According to PBEsol+DMFT, Ti<sub>4</sub>NbMoNi<sub>2</sub> (P4/mmm, no. 123) has a largest persistent d-electron local moment in the paramagnet of 0.143 μB, a largest unscreened (instantaneous) d-shell local moment of 1.761 μB and a m*/m<sub>band</sub> of 1.198. At the HSE06 hybrid DFT level, Cd<sub>2</sub>GeSiN<sub>4</sub> (I-42m, no. 121) (+3% biaxial strain in the (001) plane, other dimensions held) shows a calculated VBM–CBM gap of 1.35 eV. According to r2SCAN meta-GGA, PtGe (P6<sub>3</sub>/mmc, no. 194) has a volume of 17.1 Å³ per atom. In experiments on PtGe (Pnma), the volume is 16.08 Å³/atom (diffraction). At the GGA-PBEsol level, NaAgO<sub>2</sub> (Cmcm, no. 63) shows a lowest zone-centre optic mode frequency (negative when imaginary) of 69.00 cm^-1. According to GFN1-xTB (tight binding), ordered PbS<sub>0.2</sub>Te<sub>0.8</sub> (R-3m, no. 166) (+2.25% biaxial strain in the (11-20) plane) has a strain energy per atom of 15.54 meV/atom and a mean in-plane stress σ<sub>∥</sub> (positive = tensile) of 3.720 GPa. According to HSE06 hybrid DFT, Fe<sub>4</sub>ZnGa<sub>3</sub> (R-3m, no. 166) (remark: doubtful: the run may have ended in a false, metastable or unconverged electronic or spin state) has a net spin moment of 1.23 μB/atom. According to r2SCAN meta-GGA, Al<sub>3</sub>Ga<sub>3</sub>S<sub>6</sub>TeSe<sub>2</sub> (Cm, no. 8) (+2% biaxial strain in the (001) plane) has a volume of 24.2 Å³ per atom. According to r2SCAN meta-GGA, InGa<sub>3</sub>AsBi<sub>3</sub> (Amm2, no. 38) (on the lattice of InGa3AsSb3) has an isotropic shear modulus μ (Hill approximation) of 24.01 GPa, an aggregate Young's modulus Y (VRH) of 64.13 GPa, a Hill-averaged Poisson ratio of 0.335, a polycrystalline longitudinal sound velocity of 3.619 km s⁻¹, a transverse sound velocity v<sub>t</sub> of the polycrystalline aggregate of 1.801 km s⁻¹ and a Debye temperature from elastic constants of 196.4 K. At the r²SCAN+rVV10 level, ordered MoS<sub>0.5</sub>Se<sub>1.5</sub> (P-1, no. 2) shows a volume of 20.7 Å³ per atom. According to HSE06 hybrid DFT, normal spinel MgAl<sub>2</sub>O<sub>4</sub> has an electron band mass of 0.38 m_e. At the GGA-PBEsol level, YAuOS (Cmme, no. 67) (+2% biaxial strain in the (001) plane) (remark: doubtful) shows a harmonic mean of the directional hole effective masses of 0.347 m_e. According to HSEsol, Gd<sub>3</sub>S<sub>2</sub>F<sub>4</sub> (I4/mmm, no. 139) (+1.5% uniaxial strain along [001]) has a calculated VBM–CBM gap of 0.00 eV. At the HSE06 hybrid DFT level, PtZn<sub>7</sub> (Fm-3m, no. 225) (+1.5% biaxial strain in the (110) plane) shows a calculated VBM–CBM gap of 0.00 eV. At the r²SCAN+rVV10 level, IrPt<sub>2</sub>AgO<sub>6</sub> (R3, no. 146) shows a ΔE<sub>f</sub> of -0.44 eV/atom. According to r2SCAN meta-GGA, HfZrCu<sub>2</sub>Ga<sub>2</sub> (P-6m2, no. 187) (-1% uniaxial strain along [0001]) has a volume of 16.2 Å³ per atom. According to rVV10, β-InSe (P63/mmc) (started as P63/mmc) has an isotropic shear modulus μ (Hill approximation) of 12.84 GPa, an aggregate Young's modulus Y (VRH) of 33.36 GPa, a c<sub>11</sub> of 58.58 GPa, a c<sub>12</sub> of 20.23 GPa, a c<sub>13</sub> of 14.33 GPa and a c<sub>33</sub> of 40.18 GPa.